At the GGA-PBEsol level, La2CuAuZn4Ge2 [Amm2] shows a volume per atom of 18.9 Å^3/atom.
At the GGA-PBEsol level, AlB2-type HfB2 [P6/mmm] (-1.5% uniaxial deformation along [11-20]) shows a volume per atom of 9.6 Å^3/atom. In the lab, unstrained HfB2 (P6/mmm) shows a volume of 9.90 Å³/atom (diffraction).
At the MACE-MPA-0 (machine-learned potential) level, Cs2BaSn2Te4 [C2/m] shows a volume per atom of 44.4 Å^3/atom.
According to HSE, FeCuC5N6O [I4mm] has a volume per atom of 19.9 Å^3/atom.
At the GGA-PBEsol level, RbKAu2Se2 [P-3m1] shows a volume per atom of 27.7 Å^3/atom.
At the MACE-MPA-0 (machine-learned potential) level, V2BC [Amm2] shows a volume per atom of 8.7 Å^3/atom.
According to OFR2, Sc3SiC [Pm-3m] has a volume per atom of 17.1 Å^3/atom.
According to GGA-PBEsol, fluorite-type PtAl2 [Fm-3m] (-1.2% uniaxial strain along [001]) has a volume per atom of 17.0 Å^3/atom. In the lab, unstrained PtAl2 (Fm-3m) shows a volume of 17.20 Å³/atom (diffraction).
At the EAM (force field) level, CuPt [Pmma] shows a volume per atom of 12.7 Å^3/atom.
According to MACE-MPA-0+D3(BJ) (machine-learned potential), BiAsSe3 [R3m] (pressure: 3 GPa) has a volume per atom of 23.9 Å^3/atom.
According to PET-OMAD-S (machine-learned potential), Li2GeTe3 [Imm2] has a volume per atom of 29.4 Å^3/atom.
According to HSE, In2Sb [P63/mmc] has a volume per atom of 27.1 Å^3/atom.
At the vdW-DF-C09 level, Ir3Pt [P4/mmm] shows a volume per atom of 14.4 Å^3/atom.
According to r²SCAN, CdZn3SeTe3 [R3m] (pressure: 4 GPa) has a volume per atom of 26.7 Å^3/atom.
According to r²SCAN, Mg3Sc2Fe [P4/mmm] has a volume per atom of 20.3 Å^3/atom.
At the AM05+SOC level, NbRu2Al [Fm-3m] shows a volume per atom of 14.3 Å^3/atom. When NbRu2Al (Fm-3m) is measured, the volume is 14.43 Å³/atom (diffraction).
At the HSE level, Fe5Ga [Cmmm] (+1.6% biaxial strain parallel to (001)) shows a volume per atom of 12.9 Å^3/atom.
According to r²SCAN, Pb7SnSe8 [P4/mmm] has a volume per atom of 29.3 Å^3/atom.
At the GGA-PBEsol level, Sc3InN4 [P4/mmm] (+1.5% uniaxial strain along [001]) shows a volume per atom of 11.6 Å^3/atom.
According to GGA-PBEsol, ordered Ga0.25Al0.75N [R-3m] (+0.75% uniaxial deformation along [1-100]) has a volume per atom of 8.6 Å^3/atom.
At the CHGNet 0.3.0 (machine-learned potential) level, Ca2Co3Au [R-3m] (+1% biaxial strain parallel to (10-10)) shows a volume per atom of 17.3 Å^3/atom.
According to HSE, Pt2Te [P63/mmc] (+3% uniaxial deformation along [1-100]) has a volume per atom of 19.4 Å^3/atom.
According to HSE, Y2Cu3Zn [R-3m] has a volume per atom of 18.0 Å^3/atom.
At the LDA level, Pd2PtTe6 [R-3] shows a volume per atom of 23.7 Å^3/atom.